DFT results

Calculations on wurtzite CdO with LDA (remark: doubtful) yield a stiffness matrix element C44 of 16.51 GPa, a Poisson's ratio from the Hill-averaged bulk and shear moduli of 0.436, a longitudinal acoustic velocity (polycrystalline average) of 4.387 km s⁻¹, a polycrystalline transverse sound velocity of 1.476 km s⁻¹ and a Debye temperature from elastic wave velocities of 199.1 K. Experimentally, CdO (cubic, Fm-3m) has a Debye temperature of 415 K.

Calculations on TiRu2Al (Fm-3m) (at the lattice parameters of TiNi2Al) with RPBE yield a stiffness matrix element C44 of 125.5 GPa, a Poisson's ratio from the Hill-averaged bulk and shear moduli of 0.317, a longitudinal acoustic velocity (polycrystalline average) of 7.186 km s⁻¹, a polycrystalline transverse sound velocity of 3.717 km s⁻¹ and a Debye temperature from elastic wave velocities of 524.5 K.

With MACE-MPA-0 (machine-learned potential), we obtain for Cu4S3Se (P3m1) a stiffness matrix element C44 of 17.27 GPa.

Calculations on Cd2SnS2Se (P3m1) with PET-OMAD-S (machine-learned potential) yield a stiffness matrix element C44 of 16.67 GPa, a Poisson's ratio from the Hill-averaged bulk and shear moduli of 0.298, a longitudinal acoustic velocity (polycrystalline average) of 3.025 km s⁻¹, a polycrystalline transverse sound velocity of 1.623 km s⁻¹ and a Debye temperature from elastic wave velocities of 181.8 K.

Calculations on MgCd3Zn2O6 (P3m1) (ordered P3m1 structure with 12% unlike-atom pairs) with MACE-MPA-0 (machine-learned potential) yield a stiffness matrix element C44 of 19.51 GPa, a highest phonon frequency at q = 0 for the cell used in the calculation of 548.8 cm^-1 and a ΔE relative to the P3m1 ordered structure (25% unlike pairs) of -1.884 meV atom⁻¹.

With PET-OMat-S (machine-learned potential), we obtain for HgZnS2 (P3m1) a stiffness matrix element C44 of 20.71 GPa, a Poisson's ratio from the Hill-averaged bulk and shear moduli of 0.326, a longitudinal acoustic velocity (polycrystalline average) of 3.856 km s⁻¹, a polycrystalline transverse sound velocity of 1.960 km s⁻¹ and a Debye temperature from elastic wave velocities of 228.6 K.

With MACE-MPA-0+D3(BJ) (machine-learned potential), we obtain for Ga8Se5S3 (P3m1) a stiffness matrix element C44 of 11.88 GPa.

Calculations on Au (Fm-3m) with LDA yield a stiffness matrix element C44 of 63.95 GPa. Experiment gives it a C44 of 42 GPa (fcc).

Calculations on Pb2GeSe3 (P-3m1) with PBEsol (remark: doubtful) yield a stiffness matrix element C44 of 54.26 GPa, a Poisson's ratio from the Hill-averaged bulk and shear moduli of 0.246, a longitudinal acoustic velocity (polycrystalline average) of 3.671 km s⁻¹, a polycrystalline transverse sound velocity of 2.131 km s⁻¹ and a Debye temperature from elastic wave velocities of 237.8 K.

With PBE, we obtain for alpha-GaN a stiffness matrix element C44 of 84.77 GPa, a Poisson's ratio from the Hill-averaged bulk and shear moduli of 0.273, a calculated Vickers hardness (empirical relation) of 14.86 GPa, a longitudinal acoustic velocity (polycrystalline average) of 7.418 km s⁻¹, a polycrystalline transverse sound velocity of 4.149 km s⁻¹ and a Debye temperature from elastic wave velocities of 597.9 K. Experiment gives GaN (P63mc) a C44 of 105 GPa (298 K), a Poisson's ratio of 0.23 (wurtzite), a Knoop hardness of 10.8 GPa (wurtzite, 300 K), a longitudinal speed of sound of 7.799 km/s (single crystal, average of measured single-crystal elastic constants), a transverse speed of sound of 4.44 km/s (from the single-crystal elastic constants) and a Debye temperature of 600 K (wurtzite).

Calculations on Al4TeSe2S (P3m1) (at the lattice parameters of Ga4TeSe2S) with MACE-MPA-0+D3(BJ) (machine-learned potential) yield a stiffness matrix element C44 of 10.27 GPa and a Poisson's ratio from the Hill-averaged bulk and shear moduli of 0.279.

Calculations on MgZn4O5 (R-3m) with rigid-ion Morse (force field) yield a stiffness matrix element C44 of 106.1 GPa, a Poisson's ratio from the Hill-averaged bulk and shear moduli of 0.251, a longitudinal acoustic velocity (polycrystalline average) of 7.090 km s⁻¹, a polycrystalline transverse sound velocity of 4.087 km s⁻¹ and a Debye temperature from elastic wave velocities of 646.0 K.